formula  space group  case  theory  remark  result  measured
AlGa3B4N4P4  P-6m2  (0001) plane strained biaxially by +3%  PET-OMat-S+D3(BJ) (machine-learned potential)  -  E(ε) − E(0) 43.01 meV per atom; mean in-plane stress (negative in compression) 14.81 GPa  -
Mg2GeSiN4  Pc  under 10 GPa pressure  PBEsol  -  wavenumber of the lowest-lying optical phonon at the Brillouin zone centre (negative if imaginary) 166.6 cm^-1; ⟨ε∞⟩ 4.614; zero-frequency electronic refractive index (directional average) 2.148  -
ScTeCl  -  two-dimensional crystal, +3.6% in-plane uniaxial strain perpendicular to the shortest lattice vector, other dimensions fixed  HSE06  -  calculated VBM–CBM gap 3.03 eV  -
Fe5W3  Im-3m  in the Mo5W3 lattice  PBE  -  average distance from each atom to its closest neighbor 2.743 Å; mean distance between the iron site and the 8 closest atoms 2.743 Å  -
SbNbAs2F2  P-6m2  -  PBE+D3(BJ)  -  volume 17.6 Å^3/atom  -
ordered Ge0.5Si0.5O2  P-421m  uniaxial strain ∥ [001]: +1.5%, transverse dimensions constant  HSE06@PBE  -  calculated VBM–CBM gap 4.66 eV  -
1T-NiTe2  P-3m1  (0001) plane strained biaxially by -1%  PBE+D3(BJ)  -  out-of-plane strain ε⊥ for the (0001) orientation 1.072 %  -
Pt8In2P  P4/mmm  -  PET-OMAD-S (machine-learned potential)  without LO-TO splitting  top zone-centre optical mode 332 cm^-1  -
SnHfO4  P-421m  -  GW (G0W0 from PBE)  -  calculated Eg (direct) 3.799 eV  -
Co2Pd2Mn  R3m  -  LAK  -  total magnetic moment per atom 1.68 μB per atom  -
BaMn2V2O8  R-3  -  r2SCAN  -  total magnetic moment per atom 0.00 μB per atom  -
bcc Sb  -  -  PET-OMat-S (machine-learned potential)  -  volume 27.3 Å^3/atom  Sb (R-3m): volume 29.96 Å³/atom (4 K, diffraction)